How well do first-principles methods describe SrPdSi (P213)?

Lattice constant a
- measured: 6.5 Å
- calculated, r²SCAN: 6.527 Å